Simulation summary

vdW-DF2 run on Li₂B₄O₇ in I4₁cd, tetragonal finished: formation energy = -2.63 eV/atom; vs measured: formation enthalpy = -3377 kJ/mol, or -2.692 eV/atom (tetragonal)
AM05 run on CaBi₂ in Cmcm, orthorhombic finished: lattice constant a = 4.728 Å, lattice constant b = 16.855 Å, lattice constant c = 4.514 Å; vs measured: a = 4.696, b = 17.081, c = 4.611 Å (orthorhombic ZrSi2 type, 300 K, powder XRD, on the paper's own axes)